vdW-DF-cx run on Janus SnSSe finished: incompressibility = 35 GPa
PBE+D3(BJ) run on Bi2SeTe2 in R3m finished: incompressibility = 40 GPa; vs lab value: Bi2SeTe2 (alloy, R-3m): bulk modulus = 38.3 GPa (synchrotron powder diffraction)
DFT-LDA run on Y3InN4 in Pm-3m, on the lattice of Sc3InN4 finished: incompressibility = 378 GPa
DFT-LDA run on body-centered cubic Rb finished: incompressibility = 3 GPa; vs lab value: bulk modulus = 2.6 GPa (cubic, 298 K)
MACE-MPA-0 (machine-learned potential) run on La2CoNbS6 in P4/mmm finished: incompressibility = 85 GPa
PET-OMat-S (machine-learned potential) run on TiVMnCu in P4mm finished: incompressibility = 158 GPa
SevenNet-l3i5 (machine-learned potential) run on YInGa2O6 in Cm finished: incompressibility = 109 GPa
MACE-MPA-0 (machine-learned potential) run on chalcopyrite AgGaS2 finished: incompressibility = 57 GPa; vs lab value: bulk modulus = 60 GPa (give or take 8, by high-pressure x-ray diffraction)
MACE-MPA-0 (machine-learned potential) run on PtPd2Ni3Si3 in Pm finished: incompressibility = 166 GPa
MACE-MPA-0 (machine-learned potential) run on ordered Sn0.8125Si0.1875 in P3m1 finished: incompressibility = 45 GPa
PET-OMat-S+D3(BJ) (machine-learned potential) run on Cd3SSeTe in P3m1 finished: incompressibility = 48 GPa
SevenNet-0 (machine-learned potential) run on RbNaBeF4 in P6_3 finished: incompressibility = 23 GPa
PET-OMAD-S (machine-learned potential) run on AuInSn in Amm2 finished: incompressibility = 68 GPa
GGA-PBEsol run on Cs2CdPbBr6 in Fm-3m finished: incompressibility = 25 GPa
GGA-PBE run on TiGe in P6_3/mmc finished: incompressibility = 81 GPa
PET-OMat-S (machine-learned potential) run on In4Ga2NAs5 in C2 finished: incompressibility = 58 GPa